Simulation summary

| crystal | space group | system | functional | remark | result | expt. |
|---|---|---|---|---|---|---|
| orthorhombic CsCuCl2Br | Cmcm, orthorhombic | (100) slab, 14.5 Å thick film | r2SCAN+D3(BJ)-ATM | - | work function 5.57 eV | - |
| monoclinic Al3BP4 | Cm, monoclinic | (010) slab, 3.7 Å thick film | PBE+D3(BJ) | - | ionization energy 5.61 eV | - |
| alpha-cristobalite SiO2 | P41212 | (001) surface, 8.6 Å film | LDA | - | mean distance to the nearest neighbour 1.581 Å; distance between the film's outermost nuclei 7.340 Å; shortest distance between two atoms 1.512 Å | - |
| vacancy-ordered double perovskite Cs2TeCl6 | Fm-3m, cubic | Tl dopant on a Cs site, site fraction 1/8 | HSE06 | - | computed widest gap near the Fermi level 3.630 eV; computed gap between filled and empty levels 3.630 eV | undoped Cs2TeCl6 (Fm-3m): optical gap = 3.15 eV (powder, 300 K, UV-vis absorption) |
| rhombohedral Hf2Ti2C3N | R-3m, rhombohedral | - | GGA-PBEsol | - | density of states within about 0.4 eV of the Fermi level 0.227 states/eV per atom | - |
| rhombohedral ScSbSe2Te | R3m, rhombohedral | - | LDA | - | lowest optical phonon at the zone centre (negative if imaginary) 52.97 cm⁻¹ | - |
| TiRuO4 | Cmmm | (100) surface, 6.4 Å film | GGA-PBEsol | - | work function 5.70 eV | - |
| Zr3Ga2 | P4/mbm | (100) surface, 14.5 Å film | GGA-PBEsol | - | surface energy 2.20 J/m2 | - |
| InGaP2 | P3m1 | neutral Ga vacancy, 36-atom cell | PBE+D3(BJ) | doubtful | net spin moment of the cell 0.189 μB; largest spin moment on one atom 0.018 μB | - |
| trigonal HfOTe | P3m1, trigonal | (11-20) slab, 7.1 Å thick film | r²SCAN | doubtful: it includes the strain energy of another functional's geometry | surface energy 0.24 J/m2 | - |
| monoclinic Ni3Sn2Bi2 intermetallic | C2/m, monoclinic | - | PET-OMat-S (machine-learned potential) | - | energy of formation -0.08 eV/atom | - |
| PtSSe | - | 2D form | GGA-PBE | doubtful | electron affinity 4.55 eV | - |
| CdMnO2 | C2/m | neutral Cd-on-Mn antisite, 32-atom cell | GGA-PBE | - | mean outward shift of the defect site's first shell of neighbours 0.121 Å; largest shift of a host atom 0.141 Å | - |
| trigonal In6Sb3PAs2 | P3m1, trigonal | - | PET-OMAD-S+D3(BJ) (machine-learned potential) | - | volume 29.8 Å³/atom | - |
| monoclinic Li2ZrO3 | C2/c, monoclinic | (010) slab, 13.6 Å thick film | HSE06@PBE | - | ionization energy 6.64 eV | - |
| rhombohedral SnSi3C2Ge2 | R3m, rhombohedral | neutral O interstitial, 32-atom supercell, elemental reference states | MACE-MPA-0 (machine-learned potential) | - | defect formation energy -2.38 eV | - |
| BaTe | - | (110) film, about 10 Å thick | GGA-PBEsol | - | electron affinity 2.58 eV | - |
| D022 TaAl3 | - | (100) slab, 11.5 Å thick film | GGA-PBEsol | - | computed band gap 0.00 eV | bulk TaAl3 (I4/mmm): band gap = 0 eV (metallic, no gap) |
| rhombohedral barium strontium niobium oxide (BaSrNb6O12) | R3m, rhombohedral | - | GGA-PBEsol | - | density of states within about 0.4 eV of the Fermi level 0.401 states/eV per atom; energy of mixing from SrNb3O6 and BaNb3O6 in the R3m structure -4.845 meV/atom | - |
| orthorhombic tin aluminum oxide (SnAl2O4) | Ama2, orthorhombic | - | r²SCAN | - | volume 14.0 Å³/atom | - |
| rhombohedral TiNbCN | R3m, rhombohedral | (11-20) slab, 7.7 Å thick film | GGA-PBEsol | - | mean distance to the nearest neighbour 2.060 Å; distance between the film's outermost nuclei 6.170 Å; shortest distance between two atoms 1.970 Å | - |
| In3P2As | I-4m2 | Sb substituting for As, 1 in 5 | HSE06@PBE | - | computed widest gap near the Fermi level 0.854 eV; computed gap between filled and empty levels 0.854 eV | - |
| GaAl5P6 | Cm | neutral P vacancy (site 5 of 6), 36-atom cell | LDA | doubtful | net spin moment of the cell 0.001 μB; largest spin moment on one atom 0.000 μB | - |
| ThCo2As2 | P4/nmm | (100) surface, 4.1 Å film | GGA-PBEsol | - | net moment 0.00 μB/atom | - |